Computed values

The neutral V_{W} defect in a sheet of SSeW (36-atom cell, μi = μi(pure element)) was studied in DFT-PBE, where its formation energy equals 5.72 eV.
The As_{S} defect in magnesium thioindate in I41/amd, tetragonal (substituted fraction x = 1/16) was studied in DFT (LDA) (remark: doubtful), where its M_tot per cell equals 0.221 μ_B and its maximum site-projected spin moment equals 0.054 μ_B.
AlAsIn3P2Sb in Cm, monoclinic was studied in PET-OMAD-S (machine-learned potential), where its bulk modulus B equals 57 GPa.
Cl6ScY in R3, rhombohedral was studied in PBE+D3(BJ), where its bulk modulus B equals 15 GPa.
Within DFT-PBE, Al3CuPt in P3m1, trigonal is found to have a cell volume per atom of 15.8 Å³ per atom.
diindium trioxide in P21/m, monoclinic was studied in revTPSS (remark: doubtful: it includes the strain energy of another functional's geometry), where its ΔHf equals -1.51 eV/atom. In experiments on In2O3 (Ia-3), the formation enthalpy is -925.8 kJ/mol (298 K, Kubaschewski thermochemical tables).
Within MACE-MPA-0+D3(BJ) (machine-learned potential), ferroelectric lithium metaniobate is found to have a cell volume per atom of 10.8 Å³ per atom. Experiment gives it a volume of 10.62 Å³/atom (300 K, diffraction).
Within DFT-PBEsol, a (11-20) film of HfZr (about 8 Å thick, with Al for the outermost Hf) is found to have an E_vac − EF of 3.55 eV.
Within DFT-PBE, a (0 0 1) slab of MoSi6W2 in C2/m, monoclinic (thickness t = 8.9 Å) is found to have an electronic density of states near the Fermi level (within about 0.2 eV) of 0.490 states/eV per atom.
AgCl4LiNa2 in R-3m, rhombohedral was studied in DFT-PBE, where its cell volume per atom equals 21.6 Å³ per atom.
Al2CS in P3m1, trigonal was studied in DFT (LDA) (remark: doubtful), where its hole conductivity effective mass (directional harmonic mean) equals 0.528 m_e.
Within DFT-PBE, Ga substituting for Si (site 4 of 4) in Ir2PtNiSi4 in Pm (25% Ga) is found to have an electronic density of states near the Fermi level (within about 0.4 eV) of 0.318 states/eV per atom.
Within DFT-PBE, the Zn_{Al} defect (next to 8 Al, 1 Nb and 3 Ti) in Al6NbTi in C2/m, monoclinic (substituted fraction x = 1/18) (remark: doubtful: it includes the strain energy of another functional's geometry) is found to have a substitution energy of 0.50 eV.
The (100) surface of YSc2InN4 in I-4m2 (11.6 Å film) was studied in HSEsol, where its calculated minimum direct band gap equals 1.927 eV.
Within PET-OMat-S (machine-learned potential), a (1 1 1) slab of PdPt3 in Pm-3m, cubic (thickness t = 4.6 Å) is found to have a surface formation energy of 1.53 J/m².
iron distannide in I4/mcm, tetragonal was studied in WC (remark: not the ground state), where its electronic density of states near the Fermi level (within about 0.2 eV) equals 0.531 states/eV per atom, its spin polarisation in the vicinity of the Fermi level equals -23.46 % and its maximum site-projected spin moment equals 1.655 μ_B. Experimentally, FeSn2 (I4/mcm) has an ordered moment of 1.7 μB (for Fe, at 5 K).
Within DFT-PBE, the (11-20) surface of Al2BAs3 in P3m1 (7.6 Å film) is found to have an electron affinity of 4.36 eV.
Within DFT-PBE, the N_{C} defect in CMoTi in P3m1, trigonal (substituted fraction x = 1/9) is found to have a substitution energy of -1.27 eV.
Ge2InTe5Y in P3m1, trigonal was studied in DFT-r2SCAN, where its calculated largest gap near EF equals 0.284 eV and its calculated energy separation between the highest filled and lowest empty states equals 0.284 eV.
The Ga_{Sn} defect (site 2 of 4) in SSnTe in P3m1, trigonal (8.33% Ga-doped) was studied in r²SCAN+D3(BJ), where its a-axis lattice constant equals 3.862 Å, its c-axis lattice parameter equals 25.97 Å, its average of the 6 shortest interatomic distances from the doping site equals 2.852 Å and its per-atom volume change ΔV/V0 equals 1.100 %.
Within DFT-r2SCAN, a neutral Sn vacancy (site 1 of 3) in SiSn in Imm2 (30-atom cell) is found to have an average outward displacement of the defect's nearest neighbors of -0.797 Å and a displacement d_max of the most displaced host atom of 2.583 Å.
A neutral P vacancy (next to 3 Ca and 6 Li) in LiCaP in P31m (27-atom cell) was studied in TPSS, where its M_tot per cell equals 1 μ_B and its maximum site-projected spin moment equals 0.040 μ_B.
Within DFT-PBE, the Zn_{Ga} defect in AlGaN2 in P3m1, trigonal (substituted fraction x = 1/9) is found to have an a-axis lattice constant of 3.168 Å, a c-axis lattice parameter of 5.170 Å, an average of the 4 shortest interatomic distances from the doping site of 2.025 Å and a per-atom volume change ΔV/V0 of 0.314 %.
In substituting for Cd in zinc-blende CdSe in F-43m (1 in 16) was studied in DFT-HSE06, where its calculated energy separation between the highest filled and lowest empty states equals 0.000 eV and its maximum site-projected spin moment equals 0.065 μ_B.